Simulation summary

formula, symmetry, system, theory, remark, V/N [Å³/atom], measured
In₂Bi₂Te₅, #164, -, vdW-DF-C09, -, 32.3, -
CTiV, #156, 3 + 3 superlattice, TM, doubtful: the cell isn't fully relaxed, 11.8, -
ScAgSSe, #160, -, SevenNet-l3i5 (machine-learned potential), -, 22.9, -
CsCl-type FeSi, -, +1% biaxial strain in the (001) plane, r²SCAN, -, 10.3, -
Al₂CO, #166, -, PET-OMAD-S+D3(BJ) (machine-learned potential), -, 9.7, -
Li3N, Pm-3m, -, vdW-DF-cx, -, 15.0, Li3N (P6/mmm): volume = 11.36 Å³/atom (diffraction)
Na₂ThAs₂, #164, -, r²SCAN, -, 26.4, -
BaCu₂GeSe₄, #23, -, OFR2, -, 25.0, -
SrO, #221, -, GGA-PBEsol, -, 14.6, SrO (Fm-3m): volume = 17.01 Å³/atom (diffraction)
Sr4NiPtCu2P4, Imm2, -, GGA-PBEsol, -, 20.2, -
NbWAl, Fmm2, -, r²SCAN, -, 16.5, -
HgPbSe₂, #115, +3% biaxial strain in the (110) plane, LDA, -, 32.3, -
thortveitite-type Lu₂Si₂O₇, -, -1.5% biaxial strain in the (100) plane, PBEsol+D3(BJ), -, 12.1, "unstrained Lu2Si2O7 (C2/m): volume = 12.51 Å³/atom (293 K, diffraction)"
SrRu₂GeAs, #107, -, r2SCAN+SOC, -, 19.2, -
Y₂Sc₃N₅, #12, -, GGA-PBEsol, -, 12.5, -
ZnTe, #186, -, PET-OMAD-S (machine-learned potential), -, 28.0, ZnTe (F-43m): volume = 28.22 Å³/atom (diffraction)
GaAlNP, #160, at 6 GPa, TPSS, -, 15.0, -
Li₂TeIBr₅, #8, -, r2SCAN+D3(BJ), -, 29.0, -
KIrTe₂, #164, -, GGA-PBEsol, -, 27.7, -
L12 FePd₃, #221, at 7.5 GPa, MS-PBEl, -, 13.7, -
zinc-blende GaAs, #216, +1% biaxial strain in the (110) plane, Tersoff (force field), -, 22.9, unstrained GaAs (F-43m): volume = 22.59 Å³/atom (diffraction)
Sn2GeSi5, P3m1, +1.6% biaxial strain in the (0001) plane, PET-OMat-S (machine-learned potential), -, 25.1, -
CuAlF₄, #82, -, GGA-PBEsol, -, 20.7, -
TiTaPtAl₃, #38, -, HSEsol, -, 15.3, -
Si7C, P-4m2, at 5 GPa, rMS-RPBEl, -, 16.9, -
MoFe2ScN, P4/mmm, -, SevenNet-l3i5 (machine-learned potential), not the ground state, 12.3, -
Sr₂SnS₃Se, #40, -, MACE-MPA-0 (machine-learned potential), -, 28.6, -
YAuAgAl, #44, -, HSE, -, 19.7, -
ordered Lu₃Al₀.₅Ga₀.₅N, #225, -, HSE, -, 19.8, -
GeS2, P3121, +1.5% biaxial strain in the (0001) plane, GGA-PBEsol, -, 23.2, unstrained GeS2 (I-42d): volume = 22.88 Å³/atom (diffraction)
CsGeI3, R3m, -, GGA-PBEsol, -, 40.0, "volume = 42.79 Å³/atom (293 K, diffraction)"
CsLi2Sb, Amm2, -, GGA-PBEsol, -, 31.9, -